Computed values

At the DFT (PBEsol) level, Pb2SrTe3 (P-3m1) shows a volume of 34.5 Å³ per atom.
According to r2SCAN+rVV10, ScAgHfS4 (Imma) has a volume of 21.6 Å³ per atom.
According to LAK, L12 GaPt3 has a volume of 15.5 Å³ per atom. In the lab, GaPt3 (P4/mbm) shows a volume of 14.76 Å³/atom (diffraction).
At the r2SCAN+SOC level, AlGa2AuAs4 (I-42m) shows a volume of 23.1 Å³ per atom.
According to DFT (PBEsol), YRbS2 (P-3m1) has a volume of 26.7 Å³ per atom. In the lab, YRbS2 (R-3m) shows a volume of 26.95 Å³/atom (302 K, diffraction).
At the DFT (PBEsol) level, Al2Se3 (I41md) shows a volume of 27.2 Å³ per atom. In the lab, Al2Se3 (Cc) shows a volume of 24.63 Å³/atom (diffraction).
According to GFN1-xTB (tight binding), B4N2PAs (R3m) (+1.6% uniaxial strain along [11-20]) has a volume of 9.4 Å³ per atom.
According to PET-OMat-S (machine-learned potential), antiperovskite Mn4N (Pm-3m) (+1% uniaxial strain along [001]) has a volume of 10.6 Å³ per atom. Experiment gives unstrained Mn4N (Pm-3m) a volume of 11.57 Å³/atom (diffraction).
According to DFT (PBEsol), NiFe3Mn4 (Fmm2) has a volume of 10.1 Å³ per atom.
At the DFT (PBEsol) level, AlRhMo2 (Pmmm) shows a volume of 14.5 Å³ per atom.
According to r2SCAN+rVV10, SrN6 (Fddd) (at 7.5 GPa) has a volume of 12.8 Å³ per atom.
According to LAK, CaNi3Al2 (P6/mmm) (at 4 GPa) has a volume of 14.9 Å³ per atom.
According to SCAN, KSrMg4 (F-43m) has a volume of 32.2 Å³ per atom.
According to DFT (PBEsol), Zn6S3TeSe2 (C2) has a volume of 21.6 Å³ per atom.
At the DFT-LDA level, MgLa2 (I4/mmm) shows a volume of 30.0 Å³ per atom.
At the DFT (PBEsol) level, Al4InPAs4 (R3m) (+0.75% uniaxial strain along [0001]) shows a volume of 23.4 Å³ per atom.